First-principles data

Experiment gives Ag3Sn (Pmmn) a volume of 18.49 Å³/atom (diffraction).
Q: What does WC give for Ag₃Sn [No. 44]?
A: The atomic volume is 18.4 Å³ per atom.